First-principles data

[HISS] InAu4Ag2 [Cm]: atomic volume = 18 Å³/atom
[HSE06] ordered Si1.5Ge1.5N4 [R-3m]: atomic volume = 9 Å³/atom
[PBEsol] Al6FeMn3 [Amm2]: atomic volume = 13 Å³/atom
[r²SCAN] Y4N2Br3Cl3 [Cm]: atomic volume = 25 Å³/atom
[PET-OMAD-S (machine-learned potential)] WSr2O5 [C2/c], (001)-plane biaxial strain: +2.4%: atomic volume = 15 Å³/atom
[vdW-DF3-opt2] AuLa2 [R-3m]: atomic volume = 32 Å³/atom
[r²SCAN] ordered Ga0.5Al0.5As0.5Sb0.5 [P3m1]: atomic volume = 26 Å³/atom
[PBEsol] scheelite-type hafnium orthosilicate, (110)-plane biaxial strain: -2.4%: atomic volume = 9 Å³/atom [experiment: unstrained HfSiO4 (I41/amd): volume 10.73 Å³/atom (diffraction)]
[HSE03] Rh3TiSc2 [Cmmm]: atomic volume = 16 Å³/atom
[PET-OMAD-S (machine-learned potential)] AgCuTl2S4 [I-4]: atomic volume = 23 Å³/atom
[AM05] Ga2Al [P4/mmm]: atomic volume = 18 Å³/atom
[PBEsol] YGaAlAs3 [C2221]: atomic volume = 26 Å³/atom
[PBEsol] GaHf2As3 [P-4m2]: atomic volume = 18 Å³/atom
[HSE06] RuOsSrO6 [P312]: atomic volume = 14 Å³/atom
[r2SCAN+SOC] CuAl2-type NiTa2 [I4/mcm]: atomic volume = 15 Å³/atom [experiment: volume 15.55 Å³/atom (diffraction)]
[PET-MAD-S 1.6 (machine-learned potential)] Cd3PbSe2Te2 [Amm2]: atomic volume = 33 Å³/atom
[PBEsol] Ga2Os [I4/mmm]: atomic volume = 14 Å³/atom
[HSE06] Ni2HfSi2 [I4/mmm]: atomic volume = 13 Å³/atom
[HSE06] Pt5W [P-62m]: atomic volume = 15 Å³/atom
[r²SCAN] ZnLaGe [P-6m2]: atomic volume = 23 Å³/atom
[r²SCAN] MnSr2SeO6 [I4/m] (remark: not the ground state): atomic volume = 12 Å³/atom
[r²SCAN] BaCaZnAs2 [Cmc21]: atomic volume = 27 Å³/atom
[PET-OMat-S (machine-learned potential)] Cs2GeCl5Br [I4mm], +1.6% uniaxial strain along [110]: atomic volume = 34 Å³/atom
[r²SCAN] LaYS2 [R3m]: atomic volume = 24 Å³/atom